r2SCAN meta-GGA run on CaPd5 [P6/mmm] finished: volume per atom = 17.9 Å3/atom [measured: volume = 16.15 Å³/atom (diffraction)]